Computed values

Ba2CaAg2S4 [C2/m], (010) slab, t_film = 4.0 Å by DFT-PBEsol => surface energy 0.51 J/m2
BaSrSbI [R3m] by SevenNet-0 (machine-learned potential) => energy of formation -1.42 eV/atom
ordered CdS0.4Se0.2Te0.4 [Cm], (010) slab, t_film = 4.3 Å by hybrid DFT (HSE06) => mean distance to the nearest neighbour 2.540 Å, distance between the film's outermost nuclei 3.337 Å, shortest distance between two atoms 2.458 Å
AgBiF4 [P4/mmm] by PET-MAD-S 1.6 (machine-learned potential) => bulk modulus 81 GPa
ordered In0.2Al0.8P0.4As0.6 [Cm] by HISS => calculated band gap 2.42 eV
V3W2Al [P4/mmm], (101) slab, t_film = 11.7 Å by hybrid DFT (HSE06) (remark: doubtful: it includes the strain energy of another functional's geometry) => surface energy 3.21 J/m2
La2MoO6 [I41/acd] by hybrid DFT (HSE06) => calculated widest gap near the Fermi level 3.998 eV, calculated gap between filled and empty levels 3.998 eV; vs experiment: optical gap 3.65 eV (at an unstated temperature, by reflection spectroscopy, on a powder)
VMoFe2 [P4/mmm], (110) surface, 5.8 Å film by DFT-PBEsol (remark: doubtful) => work function 4.69 eV